CsAsF6 (cesium hexafluoroarsenate) [R-3] | DFT-LDA | volume 15 Å³ per atom
AlInNSb [R3m], (11-20) surface plane, t_film = 5.8 Å | DFT (PBE) (remark: doubtful) | mean density of states in a window of roughly ±0.2 eV centred on EF 0.157 states/eV per atom
Hg2ZnTe3 [Imm2], (010) surface, 20.6 Å film | HSEsol | calculated bandgap 0.9 eV
ordered Ga0.2Al0.8 [P-1] | DFT (PBEsol) | mean density of states in a window of roughly ±0.4 eV centred on EF 0.387 states/eV per atom
CsGaS2-mC16 [C2/c], neutral S-site vacancy, simulation box of 32 atoms | DFT-LDA | calculated widest DOS gap near the Fermi level EF 1.953 eV | calculated E_gap (HOMO-LUMO) 1.953 eV
stishovite (silica), neutral Si-site vacancy, simulation box of 24 atoms | HSEsol | calculated widest DOS gap near the Fermi level EF 5.727 eV | calculated E_gap (HOMO-LUMO) 0.000 eV | total spin magnetic moment of the cell 4 μB | highest spin magnetic moment among all atomic sites 0.484 μB; vs experimental value: undoped SiO2 (P42/mnm): optical gap = 8.75 eV (single crystal, 290 K, optical absorption threshold)
ordered Hg0.5Zn0.5Te [P-4m2], Te-site Bi, 5% Bi doping | DFT (PBE) (remark: doubtful: the moment doesn't fit the electron count, so bands are partly filled on this k-mesh) | total spin magnetic moment of the cell 0.516 μB | highest spin magnetic moment among all atomic sites 0.052 μB
SiC [I-4m2], under +1% of biaxial strain in the (001) plane | DFT (PBE) | lattice parameter a 3.133 Å | unit cell dimension c 4.357 Å
NiSi2Zr [Pmn21], (100) surface plane, t_film = 7.7 Å | DFT (PBEsol) | vacuum work function 4.1 eV
Ru3Si2VZr3 [P-62m] | DFT (PBE) | mean density of states in a window of roughly ±0.2 eV centred on EF 0.667 states/eV per atom
InAlAsSb [R3m], Ge substituting for As, 1 in 7 | optB88-vdW | mean density of states in a window of roughly ±0.4 eV centred on EF 0.133 states/eV per atom
CuNi [C2/m], (001) surface plane, t_film = 8.4 Å | r²SCAN+rVV10 | vacuum work function 4.7 eV
ordered Sn0.375Si0.625 [P-43m] | PET-OMat-S (machine-learned potential) | volume 26 Å³ per atom
AgIn, (100) film, about 7 Å thick (on the ordered crystal's own axes), with Sn for the outermost In | DFT (PBE) | mean nearest-neighbor separation 2.944 Å | distance between the outermost atomic planes 5.197 Å | nearest-neighbor distance between a substituted site and the rest of the film 3.001 Å
LiPdGa2 [Fm-3m], Co substituting for Pd, 1 in 8 | r2SCAN meta-GGA (remark: doubtful: it includes the strain energy of another functional's geometry) | substitution energy E_sub 1.1 eV
Se5Sn3Te, 2D form | PET-MAD-S 1.6 (machine-learned potential) (remark: doubtful: the cell and its end members may not have kept one structure) | E_mix (reference: SnTe2 and SnSe2 sheets of the same type) 9.743 meV/atom